| formula | symmetry | system | theory | remark | result | observed |
|---|---|---|---|---|---|---|
| Br1 Cs1 I1 K1 | P4mm | - | PET-OMAD-S (machine-learned potential) | - | average volume per atom 46 Å³ per atom | - |
| zinc-blende AlP | F-43m | +2.4% biaxial strain in the (110) plane | rSCAN | - | lowest zone-centre optic mode frequency (negative when imaginary) 413.5 cm-1 | - |
| O3 W1 | Pm3̄m | - | DFT-LDA | - | average volume per atom 13 Å³ per atom | O3 W1 (P21/c): volume = 13.22 Å³/atom (diffraction) |
| matlockite-type CaFCl | - | - | DFT (PBE) | - | density 2.956 g/cm3; mean distance to the closest neighbouring atom 2.578 Å; lattice parameter a 3.914 Å; length of lattice vector c 6.932 Å; mean distance between the calcium site and the 4 closest atoms 2.375 Å | a = 3.9 Å (PbFCl type) |
| Sb2 Te3 | R3̄m | - | DFT-LDA | - | Voigt–Reuss–Hill shear modulus 28.04 GPa; VRH Young's modulus 70.04 GPa; c11 88.43 GPa; c12 23.30 GPa; c13 33.85 GPa; c33 61.81 GPa | shear modulus = 18 GPa (polycrystal, 300 K, resonant ultrasound), Young's modulus = 45 GPa (polycrystal, 300 K, resonant ultrasound) |
| Cu1 I1 Te2 | P2₁/c | sheared by +2.25% between the [001] and [010] axes | hybrid DFT (HSE06) | - | theoretical minimum vertical band gap 1.615 eV | unstrained Cu1 I1 Te2 (P21/c): optical gap = 1.2 eV (single crystal, 298 K, spectral reflectance) |
| Se1 Te1 W1 | - | 2D form, biaxially strained in plane by +4.5% | DFT (PBEsol) | without LO-TO splitting | maximum zone-center phonon frequency (no LO-TO splitting) 265 cm-1 | - |
| Mg3 Se1 Te2 | C222 | - | HSE06@PBE | - | theoretical minimum vertical band gap 1.930 eV | - |
| O4 Si1 Sn1 | Cmmm | - | PBE0 | - | theoretical minimum vertical band gap 4.805 eV | - |
| Co6Pd | C2/m | +1.2% biaxial strain in the (001) plane | MEAM (force field) | - | average volume per atom 12 Å³ per atom | - |
| beta-Si₃N₄ | - | +2% [112̄0] uniaxial strain | DFT (PBE) | - | length of lattice vector c 2.921 Å; density 3.100 g/cm3; mean distance to the closest neighbouring atom 1.749 Å; min. Si–1NN distance 1.746 Å; distance from Si to its farthest first-shell neighbor 1.760 Å; average lateral strain -0.534 % | unstrained Si3N4 (β, P63/m): a = 7.607, c = 2.91 Å (ceramic, sintered with BeO addition, X-ray diffraction), density = 3200 kg/m³ |
| As1 F1 Hg2 | P6̄m2 | biaxially strained by -0.75% in the (0001) plane | PET-OMat-S (machine-learned potential) | - | energy difference ΔE with respect to the unstrained lattice 0.870 meV/atom; average of the two in-plane principal stresses (tension taken as positive) -0.805 GPa | - |